DFT results

With r²SCAN+rVV10, we obtain for SrZn (No. 194) a total magnetic moment per atom of 0.03 μ_B/atom. Calculations on the MoAl$_{12}$ (211) surface (No. 204) (terminated by 2 Al over Al) with r2SCAN yield an E$_{vac}$ − E$_F$ of 4.18 eV. Calculations on potassium on the sodium site ($\mathrm{K_{Na}}$) in K$_5$Na$_3$Mo$_4$O$_{16}$ (No. 1) (site 1a at 0.34 0.67 0.68) with HSE06 yield a trap level E$_t$ − E$_v$ (2+/+) of 0.50 eV, a trap depth E$_c$ − E$_t$ (2+/+) of 5.37 eV, a trap level E$_t$ − E$_v$ (+/0) of 0.67 eV and a trap depth E$_c$ − E$_t$ (+/0) of 5.21 eV. Calculations on a vacancy on the sulfur sublattice ($\mathrm{V_{S}}$) in La$_4$Si$_2$O$_7$S$_3$ (No. 141) (site 4a at 0 0.75 0.12, in the growth that favours it most) with r²SCAN with HSE06 band edges (remark: further charges may be stable) yield a defect formation energy of the +2 charge state for E$_F$ at the valence band edge of -3.78 eV, a defect formation energy of the +1 charge state for E$_F$ at the valence band edge of -1.28 eV and a defect formation energy of the 0 charge state for E$_F$ at the valence band edge of 2.03 eV. With r2SCAN, we obtain for the Cr$_3$N$_2$ (01$\bar{1}$2) surface (No. 167) (terminated by Cr over N) an out-of-plane displacement of outer chromium atoms (positive away from the slab centre) of -0.10 Å. Calculations on the (10-12) surface of BiHfSbO6 (P-31c) (ending in 2 O over O, from the bulk band edges) with HSE06 yield a conduction band minimum below the vacuum level of 3.62 eV. With DD-RSH-CAM, we obtain for a vacancy on the oxygen sublattice ($\mathrm{v_{O}}$) in InVO$_4$-V (site 4g at 0.29 0.4 0.04) (remark: further charges may be stable) a trap level E$_t$ − E$_v$ (2+/+) of 1.93 eV and a trap depth E$_c$ − E$_t$ (2+/+) of 1.93 eV. With r²SCAN+rVV10, we obtain for wurtzite InAs (No. 186) a computed electronic band gap of 0.18 eV. In experiments on InAs (wurtzite, P63mc), the band gap is 0.44 eV (nanostructure, 300 K, polarized photocurrent spectroscopy). Calculations on the AgNb$_3$O$_8$ (110) surface (No. 72) (terminated by 3 O over Ag$_2$Nb$_2$, from the bulk band edges) with r2SCAN yield an IP of 6.05 eV. Calculations on a native germanium interstitial ($\mathrm{Ge_{i}}$) in phenacite-type Ge$_3$N$_4$ with r²SCAN with HSE06 band edges (remark: further charges may be stable) yield a trap level E$_t$ − E$_v$ (2+/+) of 2.27 eV, a trap depth E$_c$ − E$_t$ (2+/+) of 1.43 eV, a trap level E$_t$ − E$_v$ (+/0) of 3.61 eV and a trap depth E$_c$ − E$_t$ (+/0) of 0.09 eV. Calculations on sodium on the rhodium site ($\mathrm{Na_{Rh}}$) in NaRhZrO$_4$ (No. 74) with r²SCAN with HSE06 band edges (remark: further charges may be stable) yield a PL FWHM (300 K, electron capture, initial charge -1) of 0.59 eV. Calculations on GaVSe3 (P21/m) with r²SCAN+rVV10 yield a ΔE$_{hull}$ of 74 meV per atom, an atomization energy per atom of 3.99 eV atom⁻¹ and a D$_{calc}$ of 5.15 g cm⁻³. With r²SCAN with HSE06 band edges, we obtain for a native magnesium interstitial ($\mathrm{Mg_{i}}$) in spinel Y$_2$MgS$_4$ (No. 227) (remark: further charges may be stable) a trap level E$_t$ − E$_v$ (2+/+) of 2.69 eV and a trap depth E$_c$ − E$_t$ (2+/+) of 0.09 eV. Calculations on the (111) surface of MgCo2S4 (Fd-3m) (ending in half a plane of Co over Mg) with r2SCAN yield a surface formation energy of 1.27 J/m². With r2SCAN, we obtain for the LaMoN$_3$ (11$\bar{2}$0) surface (No. 161) (terminated by half a plane of N over half a plane of N and N) an out-of-plane displacement of outer nitrogen atoms (positive away from the slab centre) of -0.47 Å. With r²SCAN with HSE06 band edges, we obtain for a vacancy on the titanium sublattice ($\mathrm{V_{Ti}}$) in Pb$_2$ZrTiO$_6$ (No. 99) (in the growth that favours it most) (remark: further charges may be stable) a defect formation energy of the -2 charge state for E$_F$ at the valence band edge of 7.12 eV and a defect formation energy of the -4 charge state for E$_F$ at the valence band edge of 8.42 eV. With r2SCAN, we obtain for the (101) surface of Ba2PtO3 (Immm) (ending in Ba over O, from the bulk band edges) (remark: The ionisation energy lies outside the usual range, so it may be wrong) a conduction band minimum below the vacuum level of 1.40 eV. Calculations on Hf on In's site next to Sn on In's site in InGaZnO4 (P2/m) (an ordered alloy) with HSE06 yield an E$_b$ (Fermi level at the valence band maximum, positive = bound) of -0.27 eV, an E$_b$ (Fermi level in the middle of the gap, positive = bound) of -0.27 eV, an E$_b$ (Fermi level at the conduction band minimum, positive = bound) of -0.27 eV and an E$_b$ (neutral defects, positive = bound) of -0.27 eV. Calculations on an aluminum–zinc defect pair ($\mathrm{Al_{In}}$–$\mathrm{Zn_{In}}$) in bixbyite In$_2$O$_3$ with r2SCAN yield an E$_b$ ($\mathrm{Al_{In}}^{×}$ + $\mathrm{Zn_{In}}^{×}$ -> ($\mathrm{Al_{In}}$–$\mathrm{Zn_{In}}$)$^{×}$, positive = bound) of 0.02 eV and an E$_b$ ($\mathrm{Al_{In}}^{×}$ + $\mathrm{Zn_{In}}$′ -> ($\mathrm{Al_{In}}$–$\mathrm{Zn_{In}}$)′, positive = bound) of 0.00 eV. Calculations on the SrInTaO$_5$ (110) surface (No. 15) (terminated by O over SrIn, O and O, from the bulk band edges) with r2SCAN yield a conduction band minimum below the vacuum level of 2.74 eV. Calculations on a substitutional carbon impurity at the phosphorus site ($\mathrm{C_{P}}$) in CuP$_{10}$ (No. 2) (site 2i at 0.17 0.13 0.01) with r²SCAN+rVV10 with HSE06 band edges yield a trap level E$_t$ − E$_v$ (0/-) of 0.30 eV and a trap depth E$_c$ − E$_t$ (0/-) of 1.38 eV. Calculations on a substitutional magnesium impurity at the gallium site ($\mathrm{Mg_{Ga}}$) in ZnGaON (No. 29) (in equilibrium with the phases into which the crystal would decompose) with r²SCAN with HSE06 band edges (remark: further charges may be stable) yield a defect formation energy with E$_F$ halfway between the VBM and CBM of 2.80 eV. With HSE06, we obtain for F vacancy in BaZr2F10 (C2/c) (site 8f at 0.15 0.21 0.07) a trap level E$_t$ − E$_v$ (+/0) of 7.46 eV, a trap depth E$_c$ − E$_t$ (+/0) of 0.83 eV, a trap level E$_t$ − E$_v$ (0/-) of 7.76 eV and a trap depth E$_c$ − E$_t$ (0/-) of 0.54 eV. Calculations on the MnAlF$_5$ (110) surface (No. 63) (terminated by 2 F over Al) with r²SCAN+U yield an energy of occupied surface states above the valence band maximum of 0.22 eV, an offset of the empty surface band minimum below the bulk CBM of 0.15 eV and a mean of the two principal surface stresses (tension positive) of 1.6 N/m.